Simulation summary

r2SCAN+rVV10+SOC predicts that orthorhombic Hf2ZrIrN(1 1 0) surface in Cmcm, orthorhombic (6.2 Å film) (remark: doubtful) has a DOS within ~0.2 eV of EF of 0.430 states/eV per atom.

r2SCAN+SOC predicts that the Bi_Zn defect in Ti2ZnN MAX phase (1 in 8) (remark: doubtful: it includes the strain energy of another functional's geometry) has a substitutional energy of -0.2 eV.

r2SCAN+rVV10 gives the Mn_Te defect (3-fold site) in rhombohedral GeAs2Te4 in R-3m, rhombohedral (1 in 16) (remark: doubtful: the moment doesn't fit the electron count, so bands are partly filled on this k-mesh) a total spin magnetic moment of the cell of 3.593 Bohr magnetons and a largest atomic spin magnetic moment of 4.083 Bohr magnetons.

HSE06 predicts that sulphotsumoite (Bi3Te2S) has a calculated energy separation between the highest filled and lowest empty states of 0.017 eV.

MACE-MPA-0 (machine-learned potential) predicts that orthorhombic AgPt3Cu2Al10 in Amm2, orthorhombic has a ΔHf of -0.4 eV per atom.

LDA predicts that tetragonal CoPt(0 0 1) surface in P4/nmm, tetragonal (21.7 Å film) (remark: doubtful: it includes the strain energy of another functional's geometry) has a surface energy σ of 2.4 J/m².

PET-MAD-S 1.6 (machine-learned potential) gives the Cd_In defect (next to 2 Ga and 10 In) in monoclinic In6Ga in C2/m, monoclinic (1 in 24) (remark: doubtful: it relaxed to a cell whose proportions differ from the given one's by over 8%) a substitutional energy of 0.1 eV.

HSE06 predicts that the neutral Al_P defect in lacroixite (NaAlPO4F) (48-atom cell, from the pure elements) has a formation enthalpy of 5.3 eV.

PBEsol gives tetragonal CsKPdH2 in I4mm, tetragonal an elastic stiffness coefficient c13 of 10.57 GPa, an elastic stiffness coefficient c33 of 12.61 GPa, an elastic stiffness coefficient c44 of 3.24 GPa, a Hill-averaged Poisson ratio of 0.320, a longitudinal sound velocity vl (polycrystalline) of 2.310 km s⁻¹ and a speed of sound (shear waves, polycrystal) of 1.190 km s⁻¹.

WC predicts that cubic ordered Ta0.25Nb0.75B in Pm-3m, cubic has a DOS within ~0.4 eV of EF of 0.222 states/eV per atom.

SevenNet-l3i5 (machine-learned potential) gives tetragonal Pt8Cu in I4/mmm, tetragonal a bulk elastic modulus of 216 GPa.

SevenNet-0 (machine-learned potential) predicts that Ba3Ta2O7 in I4/mmm has an elastic stiffness coefficient c44 of 39.10 GPa and a Hill-averaged Poisson ratio of 0.299.

HSE06 gives Zr substituting for Gd (site 1 of 2) in Gd2O3 in Ia-3 (1 in 16) a calculated largest eigenvalue gap in the neighborhood of the Fermi level of 4.875 eV and a calculated energy separation between the highest filled and lowest empty states of 0.000 eV. Experimentally, undoped Gd2O3 (Ia-3) has a band gap of 5.5 eV.

r2SCAN gives NpO in Fm-3m (remark: doubtful) a calculated bandgap of 0.0 eV.

r2SCAN gives hexagonal Pd3Cu(0001) surface in P6_3/mmc, hexagonal (4.4 Å film) a workfunction of 5.1 eV.

HSE06 predicts that hexagonal CoPd in P-6m2, hexagonal has a largest atomic spin magnetic moment of 2.359 Bohr magnetons. As measured, Co0.5Pd0.5 (alloy, Fm-3m) has an ordered moment of 1.97 μB (for Co, magnetic diffuse neutron scattering).